Simulation summary

## Zn2SnO4 (P4122)
r2SCAN+rVV10 results
ρ: 6.48 g/cm^3
energy relative to the most stable decomposition products: 3 meV per atom
E_coh per atom: 4.39 eV/atom
experimental value: Zn2SnO4 (spinel, Fd-3m): density = 6.393 g/cm³ (X-ray density)

## tetragonal BaO2 (I4/mmm), interstitial H
r2SCAN, against HSE06's band edges results
deepest defect transition level, from the nearer of the VBM and CBM: 1.39 eV
acceptor ionization energy: 1.39 eV
E_f(H_i⁺) at the VBM referenced to H₂(g): -0.22 eV

## tetragonal Ti-Ta-Mo compound Ti₂Ta₃Mo₄ (I4/mmm, no. 139)
r2SCAN results
bulk modulus B_0: 195 GPa

## orthorhombic Tm-Ni-Sn compound TmNiSn(210) surface (Pnma, no. 62), without spin polarization
r2SCAN+rVV10 results
surface energy γ: 1.56 J/m²

## cubic Hf₁₅SiO₃₂ (Im3̄m, no. 229)
G0W0 with spin-orbit coupling results
calculated VBM–CBM gap: 4.46 eV

## rhombohedral silver lead bromide (AgPbBr₃) (R3c, no. 161), (213̄1) surface
r2SCAN+rVV10 results
remark: perhaps lowered by a distortion
surface energy γ: 0.31 J/m²

## brownmillerite-type C2A(010) surface
HSE06, as a correction to r2SCAN+rVV10 results
ionization energy (HSE06): 7.14 eV
electron affinity χ calculated with HSE06: 1.81 eV

## Mg3Rh2Cu (Cmmm)
r2SCAN+rVV10 results
shear modulus μ: 62 GPa
elastic modulus: 158 GPa

## PrLuO3 (Pnma), (100) surface
HSE06, as a correction to r2SCAN results
remark: about 0.3 eV more on a face of like energy; 4f levels left out
electron affinity χ calculated with HSE06: 0.41 eV
ionization energy (HSE06): 6.58 eV

## CaTiAsTe (R3m)
r2SCAN results
remark: the magnetic order is undecided
net spin moment: 0.00 μB per atom

## monoclinic yttrium tantalum nitride (YTa₃N₆) (P2₁/m, no. 11)
PBEsol results
V/N: 11.2 Å³ per atom

## C54 TiGe2 (Fddd), (111) surface, slab: large
BEEF-vdW, on RPBE's structures results
BEEF-vdW oxygen adsorption energy E_ads: -0.96 eV

## triclinic iron vanadium molybdenum oxide (FeVMoO₇) (P1̄, no. 2), (010) surface
the study of adsorption in HSE06 (starting from r2SCAN's structures) results
energy of adsorption of H₂O from the Heyd–Scuseria–Ernzerhof (HSE06) functional: -0.54 eV
energy of adsorption of NH₃ from the Heyd–Scuseria–Ernzerhof (HSE06) functional: -0.86 eV
HSE06-calculated ΔΔE_ads(H₂O − NH₃): 0.32 eV

## In4SiSb2Te (I-42m)
r2SCAN+rVV10 results
net spin moment: 0.00 μB per atom

## L21 AlZrCu₂
r2SCAN results
formation energy from the elements: -0.39 eV/atom

## monoclinic Cs₂SiSe₄ (C2/m, no. 12)
HSE06 results
calculated direct band gap: 2.91 eV
calculated band gap with SOC: 2.85 eV

## cubic scandium aluminum nitride (Sc₆Al₂N) (Fm3̄m, no. 225)
r2SCAN results
shear modulus μ: 55 GPa
elastic modulus: 134 GPa

## orthorhombic Ga₂CaB₂O₇ (Cmcm, no. 63)
r2SCAN results
shear modulus μ: 37 GPa
elastic modulus: 98 GPa

## tetragonal Co-Ni-Pt compound CoNiPt₂(103) surface (P4/mmm, no. 123)
r2SCAN results
WF: 4.72 eV

## Ba5Au2O8 (I4/mmm)
r2SCAN results
net spin moment: 0.00 μB per atom

## weberite-type TaHo₃O₇
HSE06 results
remark: 4f levels left out
calculated VBM–CBM gap: 5.11 eV

## orthorhombic lead zirconium titanium oxide (Pb₃ZrTi₂O₉) (Pmm2, no. 25), Ga replacing Zr (Ga_Zr)
the study of a defect (r2SCAN, along one configuration coordinate) results
full width at half-maximum (FWHM) of the defect-related PL band at 300 K: 0.59 eV
Huang–Rhys parameter S of the defect center: 29.3

## chalcopyrite silver aluminum ditelluride
HSEsol results
calculated direct band gap: 2.09 eV
ρ: 5.43 g/cm^3
energy relative to the most stable decomposition products: -61 meV per atom
experimental value: band gap = 2.3 eV

## 4H-carborundum(213̄0) surface
r2SCAN results
surface energy γ: 3.14 J/m²
experimental value: SiC (phase not stated): mean surface energy = 2.8 J/m² (ceramic)

## Hf2SnC MAX phase (P63/mmc)
r2SCAN results
shear modulus μ: 94 GPa
elastic modulus: 232 GPa
experimental value: Young's modulus = 237 GPa

## cubic ordered In₁.₅Ga₀.₅O₃ (Ia3̄, no. 206), without spin polarization
r2SCAN results
formation energy from the elements: -1.87 eV/atom

## Zn8Te7S (F-43m)
r2SCAN results
bulk modulus B_0: 52 GPa

## ScZr4Te8 (R-3m)
r2SCAN+rVV10 results
bulk modulus B_0: 48 GPa

## orthorhombic Y₂GeAs(101) surface (Cmcm, no. 63)
r2SCAN results
WF: 3.59 eV

## Tb4ZnSe3 (I4/mmm)
r2SCAN results
remark: 100% if the elements aren't told apart
largest {hkl} Wulff area fraction: 67 %

## orthorhombic titanium vanadium oxide (Ti₂VO₄) (Fdd2, no. 43)
r2SCAN+U+rVV10 results
formation energy from the elements: -2.85 eV/atom

## monoclinic BaAs₂P (C2, no. 5)
r2SCAN+rVV10 results
ρ: 5.01 g/cm^3
energy relative to the most stable decomposition products: 32 meV per atom
E_coh per atom: 3.75 eV/atom
DOS at E_F: 0.04 per eV per atom